Computed values

Within DFT (PBE), a Pb substitutional on Nb in trigonal TaNb₂C₃ (space group P3̄m1) (1 in 8) is found to have an electronic density of states near the Fermi level (within about 0.4 eV) of 0.355 states/eV per atom.
Within DFT (PBEsol), rhombohedral ScAl₃O₆ (space group R3) is found to have an a-axis lattice constant of 4.921 Å, a unit-cell edge length c of 13.22 Å, a density of 3.986 g/cm^3, an average distance from each atom to its closest neighbor of 1.888 Å and a mean interatomic distance between aluminum and its 6 nearest neighbouring atoms of 1.930 Å.
Within optB86b-vdW, a neutral N self-interstitial in rock-salt hafnium mononitride (space group Fm3̄m) (32-atom cell) is found to have an electronic density of states near the Fermi level (within about 0.4 eV) of 0.291 states/eV per atom.
The (010) face of orthorhombic Ga₃P₂As (space group Imm2) (5.8 Å film) was studied in DFT-LDA, where its ionization energy equals 5.21 eV.
trigonal Ta₂TiC₃ (space group P3̄m1) was studied in DFT (r2SCAN), where its electronic density of states near the Fermi level (within about 0.2 eV) equals 0.300 states/eV per atom.
Experimentally, bulk Si3N4 (Fd-3m) has a band gap of 4.85 eV (powder, soft X-ray emission and absorption). Within hybrid DFT (HSE06), the (0001) face of β-silicon nitride (space group P6₃/m) (7.3 Å film) is found to have a theoretical smallest direct gap of 3.188 eV.
Within PW91, a Sb substitutional on Ge (site 2 of 3) in monoclinic Ge₃Si₃N₈ (space group Pm) (1 in 6) (remark: doubtful: the moment doesn't fit the electron count, so bands are partly filled on this k-mesh) is found to have a total spin magnetic moment of the cell of 0.870 μB and a largest single-site spin moment (m_max) of 0.160 μB.
triclinic In₁₂P₆As₃Bi₂Sb (space group P1) was studied in revPBE, where its theoretical VBM–CBM gap equals 0.00 eV.